## NbAlN₂ (No. 164), +1.2% isotropic strain within the (0001) plane
DFT-PBE results
minimum optical phonon frequency ω_min at the Γ point (imaginary modes negative): 194.5 cm⁻¹

## Ge₄TeSe₃ (No. 160), pressure: 8 GPa
MS2 results
mean atomic volume: 20.5 A^3/atom

## La2NiZnSb4 (P-4m2)
DFT-PBEsol results
mean atomic volume: 24.1 A^3/atom

## SnSiO₄ (No. 3), [010] axis strained uniaxially by -4.5%
DFT-PBE results
conduction-band effective mass: 0.45 m_0

## TiTaPtZn (No. 99)
DFT-PBEsol results
near-Fermi-level density of states (DOS, window half-width ≈ 0.2 eV): 0.960 states/eV per atom
average vF: 3.536 10⁵ m/s

## VPtS₂Se₂ (No. 156)
rev-vdW-DF2 results
magnetization M: 0.19 μ_B/atom

## TiSi2-type RuAl₂
DFT-PBE results
length of lattice vector a: 4.737 Å
unit-cell parameter b: 8.053 Å
c-axis lattice parameter: 8.836 Å
density: 6.110 g/cm^3
average nearest-neighbor distance ⟨dNN⟩: 2.586 Å
expt.: a = 8.011, b = 4.716, c = 8.788 Å (orthorhombic TiSi2 type, ceramic, powder XRD, on the paper's own axes), density 6.206 g/cm³ (X-ray)

## YAlSe₃ (No. 167)
DFT (LDA) results
calculated Eg: 0.66 eV

## HfVO₄ (No. 65), [001] axis strained uniaxially by +0.75%
DFT-PBE results
mean atomic volume: 11.4 A^3/atom

## K2WAgCl6 (Fm-3m)
PET-MAD-S 1.6 (machine-learned potential) results
minimum optical phonon frequency ω_min at the Γ point (imaginary modes negative): -62.66 cm⁻¹

## hcp Ru (No. 194), +0.75% isotropic strain within the (101̄0) plane
DFT-r2SCAN results
near-Fermi-level density of states (DOS, window half-width ≈ 0.2 eV): 0.801 states/eV per atom
average vF: 6.584 10⁵ m/s
total energy per atom referenced to zero strain: 3.256 meV per atom
mean in-plane normal stress in the tension-positive convention: 5.212 GPa

## MgZn6O7 (Cm)
RPBE results
remark: doubtful: it includes the strain energy of another functional's geometry
ΔHf: -1.52 eV atom⁻¹

## WMoSSe₃ (No. 156)
DFT-HSE06 results
calculated Eg: 1.24 eV

## orthorhombic MgGeN2 (Pna21), -2% biaxial strain in the (001) plane
DFT (LDA) results
conduction-band effective mass: 0.27 m_0

## WMo₃Se₂Te₆ (No. 156), [11̄00] axis strained uniaxially by +3%
vdW-DF-C09 results
conduction-band effective mass: 0.80 m_0

## YNbO4 (Cmmm)
DFT-PBE results
conduction-band effective mass: 0.90 m_0